At the DFT (PBEsol) level, CaZrPbO5 in P-1, No. 2 shows a transverse sound velocity vt of the polycrystalline aggregate of 2.720 km s⁻¹ and a ΘD (elastic) of 376.9 K.
According to evGW0@r2SCAN, beta-gallium(II) sulfide in P6_3/mmc, No. 194 ([1-100], [0001] shear strain component = +2.4%) has a computed energy gap of 2.9 eV. As measured, unstrained GaS (beta polytype, hexagonal, P63/mmc) has a band gap of 2.59 eV (77 K).
According to PET-OMat-S (machine-learned potential), ScAgZnSn in Pmmm, No. 47 has a GH of 34.33 GPa, a Hill-averaged Young's modulus of 89.17 GPa, an isotropic Poisson ratio (VRH) of 0.299, a polycrystalline longitudinal sound velocity of 4.097 km s⁻¹, a transverse sound velocity vt of the polycrystalline aggregate of 2.195 km s⁻¹ and a ΘD (elastic) of 270.6 K.
According to WC, Hf3TiRh2 in P4/mmm has an average DOS within approximately ±0.2 eV of the Fermi level of 0.886 states/eV per atom.
According to BEEF-vdW, Ga3Al2BAs6 in P3m1, No. 156 has a lowest optical phonon frequency at Γ (imaginary shown as negative) of 38.73 cm^-1.
At the DFT (PBEsol) level, Zr4NiSn in I422, No. 97 shows an electrical resistivity at 300 K of 138 μΩ·cm.
According to DFT-LDA, La2Ni3Si in P-6m2, No. 187 has a cell volume per atom of 19 A^3/atom.
According to r2SCAN+SOC, AgCu2Ti in I-4m2 has an E_form of 0.1 eV per atom.
According to DFT (r2SCAN), CaHfN2 in R-3m, No. 166 has a GH of 142.6 GPa, a Hill-averaged Young's modulus of 340.2 GPa, a second-order elastic constant C11 of 402.4 GPa, a second-order elastic constant C12 of 90.65 GPa and a second-order elastic constant C13 of 75.29 GPa.
At the DFT (PBEsol) level, Sc2Rh4ZnGa in P4/mmm, No. 123 shows a cell volume per atom of 15 A^3/atom.
According to DFT (PBEsol), SrPdSb in P-6m2, No. 187 (+2% [1-100] uniaxial strain) (remark: without LO-TO splitting) has a highest-frequency Γ mode without LO–TO splitting of 192 cm^-1.
At the PET-OMAD-S (machine-learned potential) level, SrBi2O6 in P-31m, No. 162 (remark: without LO-TO splitting) shows a highest-frequency Γ mode without LO–TO splitting of 552 cm^-1.